Calculated properties

Task: estimate the r2SCAN+rVV10, harmonic result for YKGeS3 (Pnma, orthorhombic).
Answer: r2SCAN-calculated lowest optical vibrational frequency at Γ (minus sign for imaginary modes) 24 1/cm, highest optical phonon frequency at the Gamma point calculated with r2SCAN without LO/TO splitting 314 1/cm, lowest cell-doubling phonon frequency (r2SCAN, negative if imaginary) 15 1/cm, largest imaginary phonon frequency (r2SCAN, given as negative, 0 if none) 0 1/cm, highest frequency in the r²SCAN phonon dispersion 325 1/cm and r²SCAN mean phonon frequency 176 1/cm

Q: What does r2SCAN, harmonic give for TaZrBa2O6 (Fm-3m, cubic)?
A: The r2SCAN-calculated lowest optical vibrational frequency at Γ (minus sign for imaginary modes) is 111 1/cm, the highest optical phonon frequency at the Gamma point calculated with r2SCAN without LO/TO splitting is 752 1/cm, the lowest cell-doubling phonon frequency (r2SCAN, negative if imaginary) is 87 1/cm, the largest imaginary phonon frequency (r2SCAN, given as negative, 0 if none) is 0 1/cm, the highest frequency in the r²SCAN phonon dispersion is 752 1/cm and the r²SCAN mean phonon frequency is 293 1/cm.

Task: estimate the r2SCAN, harmonic result for AlLa3 (Pm-3m, cubic).
Answer: r2SCAN-calculated lowest optical vibrational frequency at Γ (minus sign for imaginary modes) 34 1/cm, highest optical phonon frequency at the Gamma point calculated with r2SCAN without LO/TO splitting 148 1/cm, lowest cell-doubling phonon frequency (r2SCAN, negative if imaginary) 19 1/cm, largest imaginary phonon frequency (r2SCAN, given as negative, 0 if none) 0 1/cm, highest frequency in the r²SCAN phonon dispersion 186 1/cm and r²SCAN mean phonon frequency 86 1/cm

Task: estimate the r2SCAN, harmonic result for AlCu5NiKAs2 (R3m, rhombohedral).
Answer: r2SCAN-calculated lowest optical vibrational frequency at Γ (minus sign for imaginary modes) 55 1/cm, highest optical phonon frequency at the Gamma point calculated with r2SCAN without LO/TO splitting 312 1/cm, lowest cell-doubling phonon frequency (r2SCAN, negative if imaginary) -13 1/cm, largest imaginary phonon frequency (r2SCAN, given as negative, 0 if none) -13 1/cm and highest frequency in the r²SCAN phonon dispersion 319 1/cm

Q: What does r2SCAN, harmonic give for Si7N8 (Imm2, orthorhombic)?
A: The r2SCAN-calculated lowest optical vibrational frequency at Γ (minus sign for imaginary modes) is 141 1/cm, the highest optical phonon frequency at the Gamma point calculated with r2SCAN without LO/TO splitting is 1033 1/cm, the lowest cell-doubling phonon frequency (r2SCAN, negative if imaginary) is 70 1/cm, the largest imaginary phonon frequency (r2SCAN, given as negative, 0 if none) is 0 1/cm, the highest frequency in the r²SCAN phonon dispersion is 1088 1/cm and the r²SCAN mean phonon frequency is 578 1/cm.

Task: estimate the r2SCAN, harmonic result for BaGeAs2 (I-42d, tetragonal).
Answer: r2SCAN-calculated lowest optical vibrational frequency at Γ (minus sign for imaginary modes) 61 1/cm, highest optical phonon frequency at the Gamma point calculated with r2SCAN without LO/TO splitting 263 1/cm, lowest cell-doubling phonon frequency (r2SCAN, negative if imaginary) -10 1/cm, largest imaginary phonon frequency (r2SCAN, given as negative, 0 if none) -10 1/cm and highest frequency in the r²SCAN phonon dispersion 281 1/cm

Task: estimate the r2SCAN, harmonic result for ZnY3PO3F2 (R-3m, rhombohedral).
Answer: r2SCAN-calculated lowest optical vibrational frequency at Γ (minus sign for imaginary modes) 47 1/cm, highest optical phonon frequency at the Gamma point calculated with r2SCAN without LO/TO splitting 581 1/cm, lowest cell-doubling phonon frequency (r2SCAN, negative if imaginary) 25 1/cm, largest imaginary phonon frequency (r2SCAN, given as negative, 0 if none) 0 1/cm, highest frequency in the r²SCAN phonon dispersion 584 1/cm and r²SCAN mean phonon frequency 279 1/cm

Q: What does r2SCAN+rVV10, harmonic give for InCl (I-42m, tetragonal)?
A: The r2SCAN-calculated lowest optical vibrational frequency at Γ (minus sign for imaginary modes) is 18 1/cm, the highest optical phonon frequency at the Gamma point calculated with r2SCAN without LO/TO splitting is 155 1/cm, the lowest cell-doubling phonon frequency (r2SCAN, negative if imaginary) is 18 1/cm, the largest imaginary phonon frequency (r2SCAN, given as negative, 0 if none) is 0 1/cm, the highest frequency in the r²SCAN phonon dispersion is 191 1/cm and the r²SCAN mean phonon frequency is 86 1/cm.

Q: What does r2SCAN, harmonic give for Pd4LaBaGe2Si2 (P4/mmm, tetragonal)?
A: The r2SCAN-calculated lowest optical vibrational frequency at Γ (minus sign for imaginary modes) is 63 1/cm, the highest optical phonon frequency at the Gamma point calculated with r2SCAN without LO/TO splitting is 342 1/cm, the lowest cell-doubling phonon frequency (r2SCAN, negative if imaginary) is 16 1/cm, the largest imaginary phonon frequency (r2SCAN, given as negative, 0 if none) is 0 1/cm, the highest frequency in the r²SCAN phonon dispersion is 342 1/cm and the r²SCAN mean phonon frequency is 141 1/cm.

Q: What does r2SCAN+rVV10, harmonic give for Sn2AgTe3 (P4/mmm, tetragonal)?
A: The r2SCAN-calculated lowest optical vibrational frequency at Γ (minus sign for imaginary modes) is 22 1/cm, the highest optical phonon frequency at the Gamma point calculated with r2SCAN without LO/TO splitting is 130 1/cm, the lowest cell-doubling phonon frequency (r2SCAN, negative if imaginary) is -36 1/cm, the largest imaginary phonon frequency (r2SCAN, given as negative, 0 if none) is -36 1/cm and the highest frequency in the r²SCAN phonon dispersion is 139 1/cm.

Task: estimate the r2SCAN, harmonic result for Cr3Al2O12 (R-3, rhombohedral).
Answer: r2SCAN-calculated lowest optical vibrational frequency at Γ (minus sign for imaginary modes) 49 1/cm, highest optical phonon frequency at the Gamma point calculated with r2SCAN without LO/TO splitting 1082 1/cm, lowest cell-doubling phonon frequency (r2SCAN, negative if imaginary) 43 1/cm, largest imaginary phonon frequency (r2SCAN, given as negative, 0 if none) 0 1/cm, highest frequency in the r²SCAN phonon dispersion 1088 1/cm and r²SCAN mean phonon frequency 456 1/cm

Task: estimate the r2SCAN, harmonic result for ScTaGe (P4/nmm).
Answer: r2SCAN-calculated lowest optical vibrational frequency at Γ (minus sign for imaginary modes) 128 1/cm, highest optical phonon frequency at the Gamma point calculated with r2SCAN without LO/TO splitting 239 1/cm, lowest cell-doubling phonon frequency (r2SCAN, negative if imaginary) 45 1/cm, largest imaginary phonon frequency (r2SCAN, given as negative, 0 if none) 0 1/cm, highest frequency in the r²SCAN phonon dispersion 244 1/cm and r²SCAN mean phonon frequency 174 1/cm

Task: estimate the r2SCAN, harmonic result for SrO2 (I4/mmm).
Answer: r2SCAN-calculated lowest optical vibrational frequency at Γ (minus sign for imaginary modes) 113 1/cm, highest optical phonon frequency at the Gamma point calculated with r2SCAN without LO/TO splitting 928 1/cm, lowest cell-doubling phonon frequency (r2SCAN, negative if imaginary) 13 1/cm, largest imaginary phonon frequency (r2SCAN, given as negative, 0 if none) 0 1/cm, highest frequency in the r²SCAN phonon dispersion 929 1/cm and r²SCAN mean phonon frequency 261 1/cm
In experiments on it, the highest zone-centre phonon is 865 cm⁻¹ (powder, Raman).

Q: What does r2SCAN, harmonic give for Hf5As4 (P63/mcm)?
A: The r2SCAN-calculated lowest optical vibrational frequency at Γ (minus sign for imaginary modes) is 64 1/cm, the highest optical phonon frequency at the Gamma point calculated with r2SCAN without LO/TO splitting is 268 1/cm, the lowest cell-doubling phonon frequency (r2SCAN, negative if imaginary) is 27 1/cm, the largest imaginary phonon frequency (r2SCAN, given as negative, 0 if none) is 0 1/cm, the highest frequency in the r²SCAN phonon dispersion is 268 1/cm and the r²SCAN mean phonon frequency is 139 1/cm.

Task: estimate the r2SCAN+rVV10, harmonic result for PbBa3Se4 (Pm-3m, cubic).
Answer: r2SCAN-calculated lowest optical vibrational frequency at Γ (minus sign for imaginary modes) -78 1/cm, highest optical phonon frequency at the Gamma point calculated with r2SCAN without LO/TO splitting 139 1/cm, lowest cell-doubling phonon frequency (r2SCAN, negative if imaginary) -79 1/cm, largest imaginary phonon frequency (r2SCAN, given as negative, 0 if none) -79 1/cm and highest frequency in the r²SCAN phonon dispersion 171 1/cm

Q: What does r2SCAN+rVV10, harmonic give for In2ZnCsAs3 (P4_2/mmc, tetragonal)?
A: The r2SCAN-calculated lowest optical vibrational frequency at Γ (minus sign for imaginary modes) is 37 1/cm, the highest optical phonon frequency at the Gamma point calculated with r2SCAN without LO/TO splitting is 257 1/cm, the lowest cell-doubling phonon frequency (r2SCAN, negative if imaginary) is 27 1/cm, the largest imaginary phonon frequency (r2SCAN, given as negative, 0 if none) is 0 1/cm, the highest frequency in the r²SCAN phonon dispersion is 257 1/cm and the r²SCAN mean phonon frequency is 126 1/cm.

Q: What does r2SCAN, harmonic give for V5MnNa18Cl36 (P2, monoclinic)?
A: The r2SCAN-calculated lowest optical vibrational frequency at Γ (minus sign for imaginary modes) is 16 1/cm, the highest optical phonon frequency at the Gamma point calculated with r2SCAN without LO/TO splitting is 328 1/cm, the lowest cell-doubling phonon frequency (r2SCAN, negative if imaginary) is 15 1/cm and the highest frequency in the r²SCAN phonon dispersion is 333 1/cm.

Q: What does r2SCAN, harmonic give for PaTl3F8 (Pm-3m, cubic)?
A: The r2SCAN-calculated lowest optical vibrational frequency at Γ (minus sign for imaginary modes) is 43 1/cm, the highest optical phonon frequency at the Gamma point calculated with r2SCAN without LO/TO splitting is 514 1/cm, the lowest cell-doubling phonon frequency (r2SCAN, negative if imaginary) is -30 1/cm, the largest imaginary phonon frequency (r2SCAN, given as negative, 0 if none) is -30 1/cm and the highest frequency in the r²SCAN phonon dispersion is 514 1/cm.

Q: What does r2SCAN, harmonic give for ordered In0.5Al0.5As (P-4m2, tetragonal)?
A: The r2SCAN-calculated lowest optical vibrational frequency at Γ (minus sign for imaginary modes) is 19 1/cm, the highest optical phonon frequency at the Gamma point calculated with r2SCAN without LO/TO splitting is 373 1/cm, the lowest cell-doubling phonon frequency (r2SCAN, negative if imaginary) is 9 1/cm, the largest imaginary phonon frequency (r2SCAN, given as negative, 0 if none) is 0 1/cm, the highest frequency in the r²SCAN phonon dispersion is 379 1/cm and the r²SCAN mean phonon frequency is 190 1/cm.

Task: estimate the r2SCAN, harmonic result for LaTi3NbN5 (Pmmn).
Answer: r2SCAN-calculated lowest optical vibrational frequency at Γ (minus sign for imaginary modes) 59 1/cm, highest optical phonon frequency at the Gamma point calculated with r2SCAN without LO/TO splitting 562 1/cm, lowest cell-doubling phonon frequency (r2SCAN, negative if imaginary) 24 1/cm, largest imaginary phonon frequency (r2SCAN, given as negative, 0 if none) 0 1/cm, highest frequency in the r²SCAN phonon dispersion 652 1/cm and r²SCAN mean phonon frequency 344 1/cm

Q: What does r2SCAN, harmonic give for Co4Mn2TiSb3 (I-4m2, tetragonal)?
A: The r2SCAN-calculated lowest optical vibrational frequency at Γ (minus sign for imaginary modes) is 91 1/cm, the highest optical phonon frequency at the Gamma point calculated with r2SCAN without LO/TO splitting is 276 1/cm, the lowest cell-doubling phonon frequency (r2SCAN, negative if imaginary) is 50 1/cm, the largest imaginary phonon frequency (r2SCAN, given as negative, 0 if none) is 0 1/cm, the highest frequency in the r²SCAN phonon dispersion is 279 1/cm and the r²SCAN mean phonon frequency is 191 1/cm.

Q: What does r2SCAN, harmonic give for Mo4V2N7 (P6_3mc, hexagonal)?
A: The r2SCAN-calculated lowest optical vibrational frequency at Γ (minus sign for imaginary modes) is 51 1/cm, the highest optical phonon frequency at the Gamma point calculated with r2SCAN without LO/TO splitting is 1137 1/cm, the lowest cell-doubling phonon frequency (r2SCAN, negative if imaginary) is 26 1/cm, the largest imaginary phonon frequency (r2SCAN, given as negative, 0 if none) is 0 1/cm, the highest frequency in the r²SCAN phonon dispersion is 1137 1/cm and the r²SCAN mean phonon frequency is 441 1/cm.

Q: What does r2SCAN, harmonic give for ThBeN2 (P2_1/m, monoclinic)?
A: The r2SCAN-calculated lowest optical vibrational frequency at Γ (minus sign for imaginary modes) is -136 1/cm, the highest optical phonon frequency at the Gamma point calculated with r2SCAN without LO/TO splitting is 1028 1/cm, the lowest cell-doubling phonon frequency (r2SCAN, negative if imaginary) is -130 1/cm, the largest imaginary phonon frequency (r2SCAN, given as negative, 0 if none) is -136 1/cm and the highest frequency in the r²SCAN phonon dispersion is 1085 1/cm.

Task: estimate the r2SCAN, harmonic result for ordered Hf0.5Zr1.5Pd (P4mm, tetragonal).
Answer: r2SCAN-calculated lowest optical vibrational frequency at Γ (minus sign for imaginary modes) 26 1/cm, highest optical phonon frequency at the Gamma point calculated with r2SCAN without LO/TO splitting 224 1/cm, lowest cell-doubling phonon frequency (r2SCAN, negative if imaginary) 13 1/cm, largest imaginary phonon frequency (r2SCAN, given as negative, 0 if none) 0 1/cm, highest frequency in the r²SCAN phonon dispersion 224 1/cm and r²SCAN mean phonon frequency 128 1/cm

Task: estimate the r2SCAN, harmonic result for SnPt2Cs (P6_3/mmc, hexagonal).
Answer: r2SCAN-calculated lowest optical vibrational frequency at Γ (minus sign for imaginary modes) 14 1/cm, highest optical phonon frequency at the Gamma point calculated with r2SCAN without LO/TO splitting 191 1/cm, lowest cell-doubling phonon frequency (r2SCAN, negative if imaginary) 9 1/cm, largest imaginary phonon frequency (r2SCAN, given as negative, 0 if none) 0 1/cm, highest frequency in the r²SCAN phonon dispersion 209 1/cm and r²SCAN mean phonon frequency 89 1/cm

Q: What does r2SCAN, harmonic give for AlZn7Cu16PrGe7S32 (Cm, monoclinic)?
A: The r2SCAN-calculated lowest optical vibrational frequency at Γ (minus sign for imaginary modes) is 37 1/cm, the highest optical phonon frequency at the Gamma point calculated with r2SCAN without LO/TO splitting is 469 1/cm, the lowest cell-doubling phonon frequency (r2SCAN, negative if imaginary) is 28 1/cm, the largest imaginary phonon frequency (r2SCAN, given as negative, 0 if none) is 0 1/cm, the highest frequency in the r²SCAN phonon dispersion is 471 1/cm and the r²SCAN mean phonon frequency is 210 1/cm.

Q: What does r2SCAN, harmonic give for PdCd20Se21 (C2/m, monoclinic)?
A: The r2SCAN-calculated lowest optical vibrational frequency at Γ (minus sign for imaginary modes) is 31 1/cm, the highest optical phonon frequency at the Gamma point calculated with r2SCAN without LO/TO splitting is 200 1/cm, the lowest cell-doubling phonon frequency (r2SCAN, negative if imaginary) is -32 1/cm, the largest imaginary phonon frequency (r2SCAN, given as negative, 0 if none) is -32 1/cm and the highest frequency in the r²SCAN phonon dispersion is 201 1/cm.

Q: What does r2SCAN+rVV10, harmonic give for InScS2 (R-3m, rhombohedral)?
A: The r2SCAN-calculated lowest optical vibrational frequency at Γ (minus sign for imaginary modes) is 45 1/cm, the highest optical phonon frequency at the Gamma point calculated with r2SCAN without LO/TO splitting is 319 1/cm, the lowest cell-doubling phonon frequency (r2SCAN, negative if imaginary) is -30 1/cm, the largest imaginary phonon frequency (r2SCAN, given as negative, 0 if none) is -30 1/cm and the highest frequency in the r²SCAN phonon dispersion is 368 1/cm.

Task: estimate the r2SCAN, harmonic result for W15Li13N28 (P-3, trigonal).
Answer: r2SCAN-calculated lowest optical vibrational frequency at Γ (minus sign for imaginary modes) 61 1/cm, highest optical phonon frequency at the Gamma point calculated with r2SCAN without LO/TO splitting 788 1/cm, lowest cell-doubling phonon frequency (r2SCAN, negative if imaginary) 30 1/cm, largest imaginary phonon frequency (r2SCAN, given as negative, 0 if none) 0 1/cm, highest frequency in the r²SCAN phonon dispersion 788 1/cm and r²SCAN mean phonon frequency 403 1/cm

Task: estimate the r2SCAN, harmonic result for cubic MoC.
Answer: r2SCAN-calculated lowest optical vibrational frequency at Γ (minus sign for imaginary modes) 356 1/cm, highest optical phonon frequency at the Gamma point calculated with r2SCAN without LO/TO splitting 356 1/cm, lowest cell-doubling phonon frequency (r2SCAN, negative if imaginary) -133 1/cm, largest imaginary phonon frequency (r2SCAN, given as negative, 0 if none) -133 1/cm and highest frequency in the r²SCAN phonon dispersion 684 1/cm

Task: estimate the r2SCAN+rVV10, harmonic result for BeTe (Pnma, orthorhombic).
Answer: r2SCAN-calculated lowest optical vibrational frequency at Γ (minus sign for imaginary modes) 49 1/cm, highest optical phonon frequency at the Gamma point calculated with r2SCAN without LO/TO splitting 531 1/cm, lowest cell-doubling phonon frequency (r2SCAN, negative if imaginary) 28 1/cm, largest imaginary phonon frequency (r2SCAN, given as negative, 0 if none) 0 1/cm, highest frequency in the r²SCAN phonon dispersion 534 1/cm and r²SCAN mean phonon frequency 272 1/cm
As measured, BeTe (F-43m) has a highest zone-centre phonon of 461 cm⁻¹ (film, Raman scattering).

Task: estimate the harmonic phonons (r2SCAN, with PBEsol+U's Born charges) result for Ti2FeMnAcSr3O12 (I4_1/amd, tetragonal).
Answer: r2SCAN-calculated lowest optical vibrational frequency at Γ (minus sign for imaginary modes) -19 1/cm, highest optical phonon frequency at the Gamma point calculated with r2SCAN without LO/TO splitting 803 1/cm, lowest cell-doubling phonon frequency (r2SCAN, negative if imaginary) 54 1/cm, largest imaginary phonon frequency (r2SCAN, given as negative, 0 if none) -19 1/cm and highest frequency in the r²SCAN phonon dispersion 804 1/cm